Formula  Space group  Method  Remark  Calculated band gap [eV]  lab value
tetragonal BaPr<sub>2</sub>Sc<sub>2</sub>O<sub>7</sub>  P4<sub>2</sub>/mnm, No. 136  r²SCAN  4f levels left out  4.12  -
monoclinic K<sub>5</sub>NaO<sub>3</sub>  C2/m, No. 12  r²SCAN  -  1.07  -
orthorhombic MnAlF<sub>5</sub>  Cmcm, No. 63  GW (G0W0 from r²SCAN)  -  8.64  -
ScO  R-3m  HSE  -  0.00  -
monoclinic Sb<sub>3</sub>O<sub>4</sub>F  P2/c, No. 13  HSE  -  3.72  -
monoclinic BaSr<sub>5</sub>Te<sub>6</sub>  C2/m, No. 12  HSE  -  2.41  -
monoclinic Pu<sub>3</sub>As<sub>2</sub>O<sub>2</sub>  C2/m, No. 12  HSE  -  0.00  -
rhombohedral Sr<sub>7</sub>CaIr<sub>2</sub>O<sub>12</sub>  R32, No. 155  HSE  -  1.38  -
Li4AlNbO6  C2  HSE  -  5.36  -
hexagonal La<sub>23</sub>Mg<sub>4</sub>Ni<sub>7</sub>  P6<sub>3</sub>mc, No. 186  r²SCAN  -  0.00  -
orthorhombic Na<sub>4</sub>Ra<sub>3</sub>Sb<sub>4</sub>  Immm, No. 71  HSE  -  0.30  -
CeCdAsN  P4/nmm  HSE  -  0.82  -
cubic copper(I) chloride (CuCl)  Fm-3m, No. 225  r²SCAN  -  0.92  CuCl (F-43m): band gap = 3.4 eV
monoclinic Na<sub>4</sub>AgAuAs<sub>2</sub>  C2/m, No. 12  r²SCAN  -  0.82  -
rhombohedral La<sub>6</sub>TeBr<sub>8</sub>  R-3, No. 148  HSE  -  0.00  -
Sb2Te2O7  C2/m  HSE  -  3.48  -
tetragonal TiTa<sub>2</sub>Mn<sub>3</sub>  P4/mmm, No. 123  r²SCAN  -  0.00  -
trigonal Fr<sub>3</sub>KCd<sub>2</sub>F<sub>9</sub>  P-3m1, No. 164  HSE  -  0.00  -
triclinic Ca(H<sub>2</sub>SO<sub>4</sub>)<sub>2</sub>(HSO<sub>4</sub>)<sub>2</sub>  P-1, No. 2  HSE  -  8.08  -
YPd6As4  P-6m2  r²SCAN  -  0.00  -
cubic LiHfPdIn  F-43m, No. 216  HSE  -  0.78  -
α-magnesium pyrovanadate  -  GW (G0W0 from r²SCAN)  -  5.68  -
monoclinic BaSn<sub>3</sub>Sb<sub>2</sub>  C2/m, No. 12  HSE  -  0.00  -
tetragonal Li<sub>4</sub>Au<sub>2</sub>PbGe  P-4m2, No. 115  HSE  -  0.00  -
Ag9AlS6  P1  HSE  -  0.99  -
rhombohedral NaIn<sub>2</sub>SbO<sub>6</sub>  R3, No. 146  HSE  -  3.20  -
triclinic GdCu(SeO<sub>3</sub>)<sub>2</sub>Cl  P-1, No. 2  r²SCAN+U  -  2.12  -
UAsSe4  P2/m  HSE  -  1.48  -
rhombohedral SrSnS<sub>3</sub>  R-3, No. 148  HSE  -  2.58  -
tetragonal Bi<sub>2</sub>ZnO<sub>6</sub>  P4<sub>2</sub>/mnm, No. 136  HSE  -  0.51  optical gap = 1.53 eV (diffuse reflectance)
monoclinic PuO<sub>2</sub>(O<sub>2</sub>)·4H<sub>2</sub>O  C2/c, No. 15  HSE  -  2.87  -
monoclinic Tb<sub>16</sub>B<sub>4</sub>Br<sub>23</sub>  C2/m, No. 12  r²SCAN+rVV10  4f levels left out  0.00  -